## RbRh2P2 (space group I4/mmm)
r²SCAN results
magnetization M: 0.0 μB per atom

## NH4Na2I3 (space group Cm)
r²SCAN+rVV10 results
magnetization M: 0.0 μB per atom

## SrCu3Si (space group P4/nmm)
r²SCAN results
heat of formation: -0.2 eV per atom

## CaLaN2H (space group R3m)
a learned potential, harmonic, on a structure that the potential relaxed and DFT didn't results
lowest Γ-point optical phonon frequency from a machine-learned potential (negative if imaginary): 129 cm⁻¹
MLIP highest zone-center phonon frequency without the non-analytical correction: 3275 cm⁻¹
phonon ω_min over cell-doubling q (ML potential, < 0 if imaginary): 66 cm⁻¹
wavenumber of the largest imaginary mode from a machine-learned force field (written as negative, 0 if absent): 0 cm⁻¹
highest phonon frequency from a machine-learned interatomic potential: 3276 cm⁻¹
average vibrational frequency calculated with a machine-learned force field: 529 cm⁻¹

## ZrTi2S6 (space group P-31m)
r²SCAN+rVV10 results
magnetization M: 0.0 μB per atom

## perovskite RbCaH3, start: r²SCAN
GW (G0W0@r²SCAN) results
theoretical VBM–CBM gap: 6.2 eV

## LiNi2P2 (space group I4/mmm)
r²SCAN results
maximum phonon frequency ω_max at the Gamma point (no NAC): 489 cm⁻¹
minimum optical vibrational frequency: 167 cm⁻¹
r.m.s. frequency √⟨ω²⟩ of the vibrational modes: 265 cm⁻¹

## Na2HgCd (space group Fm-3m)
r²SCAN results
atomic volume: 25 Å^3/atom

## InMo3Se3 (space group P63/m)
r²SCAN results
theoretical VBM–CBM gap: 0.0 eV
measured: band gap 0 eV (a metal, no gap)

## CsTlI3 (space group Cm)
r²SCAN results
magnetization M: 0.0 μB per atom

## chalcopyrite MgGeP2
r²SCAN results
theoretical Kane energy E_P of the lowest direct interband transition: 0.00 eV
theoretical energy of the absorption threshold above the fundamental gap: 0.67 eV

## TiW2 (space group I4/mmm)
r²SCAN results
density: 14.44 g cm⁻³
cohesive energy E_c: 6.90 eV per atom
density of states at the Fermi energy: 0.97 per eV per atom